Simulation summary

When TlCs5Te3 (Cm) is calculated with GGA-PBE, the calculated band gap Eg is 1.87 eV.
We ran GW (G0W0@r2SCAN) on Al3PS3 (Cm) (start: r²SCAN) and found that its calculated band gap Eg is 3.07 eV.
We ran r2SCAN0 on LiBaF3 (Pm-3m) and found that its calculated band gap Eg is 10.00 eV. Measurements on it find an optical gap of 10.08 eV (single crystal, VUV absorption edge).
When KN3 (P2/m) is calculated with HSE, the calculated band gap Eg is 4.93 eV.